Computed values

compound  space group  method  estimated lowest 4f→5d absorption energy of Ce³⁺ [eV]
KBa2Y(CN2)4  No. 89  PBEsol ΔSCF, scaled to measurement  2.54
SrLu2O4  Pnma  r²SCAN+U ΔSCF, scaled to measurement  2.61
Gd3GaO6  No. 36  r²SCAN+U ΔSCF, scaled to measurement  3.00